Computed values

1. rhombohedral RuNiAl4 (R-3m, #166), (10-10) in-plane biaxial strain of +2%: PBEsol volume per atom 16 Å³/atom
2. trigonal In4P3Sb (P3m1, #156): GFN1-xTB (tight binding) volume per atom 28 Å³/atom
3. hexagonal BeLa2Sb2Te (P-6m2, #187): r²SCAN+rVV10 volume per atom 38 Å³/atom
4. hexagonal molybdenum sulfide selenide (P-6m2, #187): PBE+D3(BJ) volume per atom 18 Å³/atom
5. KGe3P3 (Pmc21): BLYP+D3 volume per atom 26 Å³/atom
6. tetragonal Cs2MgH2F2 (I4/mmm, #139), under uniaxial strain of -1.5% in the [001] direction: LDA volume per atom 17 Å³/atom
7. cubic Mg2TlAl (F-43m, #216): PBE volume per atom 23 Å³/atom
8. wurtzite ZnTe (P63mc): LDA volume per atom 27 Å³/atom [experiment: volume = 27.59 Å³/atom (diffraction)]
9. rhombohedral Mg4Hg3O7 (R-3m, #166): SevenNet-l3i5 (machine-learned potential) volume per atom 12 Å³/atom
10. monoclinic Zr2TiSSe5 (Cm, #8), under uniaxial strain of +2% in the [010] direction: r²SCAN+D3(BJ) volume per atom 24 Å³/atom
11. tetragonal ETO, (001) in-plane biaxial strain of +2.4%: MACE-MPA-0 (machine-learned potential) volume per atom 13 Å³/atom [experiment: unstrained EuTiO3 (Pm-3m): volume = 11.91 Å³/atom (diffraction)]
12. tetragonal Ga2AlSbAs2 (I-4m2, #119): PET-OMAD-S (machine-learned potential) volume per atom 25 Å³/atom
13. NbMoN2 (P-6m2), at 7.5 GPa: PBE volume per atom 10 Å³/atom
14. B2 NiAl (Pm-3m), +1.5% biaxial strain in the (001) plane: r2SCAN volume per atom 12 Å³/atom [experiment: unstrained NiAl (Pm-3m): volume = 11.96 Å³/atom (diffraction)]
15. monoclinic HfTi2SiO8 (Pm, #6): LDA volume per atom 10 Å³/atom
16. hexagonal SnSTe (P63mc, #186): PBE+D3(BJ) (remark: doubtful: it relaxed to a cell whose proportions differ from the given one's by over 8%) volume per atom 25 Å³/atom